First-principles data

Within DFT (r2SCAN), Nb6V (R-3, rhombohedral) is found to have a V/N of 17.4 Å^3/atom.
Within HLE16, Li2PbSnS2Se2 (P2) (P2 order with 44% unlike pairs) is found to have an electron band mass of 0.86 m0.
Within GFN1-xTB (tight binding), Zr2SeS (C2/c, monoclinic) is found to have a V/N of 21.2 Å^3/atom.
WB (I4_1/amd, tetragonal) (fixed MnB cell) was studied in PET-OMat-S (machine-learned potential), where its compression modulus equals 834 GPa.
Ni2SSe (P-4m2, tetragonal) was studied in WC, where its V/N equals 16.9 Å^3/atom.
Within PBEsol+DMFT, CoSCl (C2/m, monoclinic) is found to have a long-time d-shell moment in the paramagnet (maximum over sites) of 0.047 Bohr magnetons and a largest instantaneous d-shell magnetic moment of 1.308 Bohr magnetons.
Within mBJ, Na5CuO2Te (P4/mmm) (+2.4% shear strain between [100] and [001]) is found to have a mh* (harmonic average over directions) of 3.081 m0.
Mn3N2 (I4/mmm, tetragonal) (under biaxial strain of -1% in the (001) plane) was studied in DFT (PBEsol) (remark: not the ground state), where its calculated electronic band gap equals 0.00 eV.
Within DFT (r2SCAN), zircon-type LuVO4 (I41/amd) is found to have a calculated Eg^dir of 3.288 eV. Measurements on it find a band gap of 3.8 eV (single crystal).
pyrochlore Y2Zr2O7 (+3.6% strain along [001], no Poisson relaxation) was studied in hybrid DFT (HSE06), where its calculated Eg^dir equals 4.503 eV, its elastic strain energy equals 15.82 meV atom⁻¹ and its σ_uniaxial (tensile > 0) equals 10.97 GPa.
Within DFT (r2SCAN), TiNi6As (P4/mmm, tetragonal) is found to have a mass density of 8.724 g/cc, a nearest-neighbor distance averaged over all atoms of 2.515 angstrom, an a-axis lattice constant of 3.560 angstrom, a unit-cell parameter c of 7.133 angstrom and a ⟨d⟩ from the As site to its 12 NNs of 2.515 angstrom.
Within hybrid DFT (HSE06), NpAu2Ge2 (I4/mmm, tetragonal) (uniaxial [100] strain of +0.75%) (remark: not the ground state; doubtful: the cells may be in different spin or electronic states, so their differences needn't come from the stated change) is found to have a magnetic moment per atom of 0.80 μB per atom.
HfZrNbN3 (P3m1, trigonal) was studied in DFT (PBEsol), where its ΔHf equals -1.67 eV per atom.
LaAg3Al2 (P6/mmm) was studied in DFT (PBEsol), where its V/N equals 19.7 Å^3/atom. As measured, it has a volume of 20.21 Å³/atom (diffraction).
Nb2Al3 (Cmcm, orthorhombic) was studied in PBEsol+DMFT, where its long-time d-shell moment in the paramagnet (maximum over sites) equals 0.192 Bohr magnetons, its largest instantaneous d-shell magnetic moment equals 1.769 Bohr magnetons and its quasiparticle mass enhancement equals 1.130.
SnBr2 (Pnma, orthorhombic) (uniaxial [001] strain of -1.5%) was studied in DFT (LDA), where its calculated Eg^dir equals 2.355 eV. Experiment gives unstrained SnBr2 (Pnma) a band gap of 3.4 eV.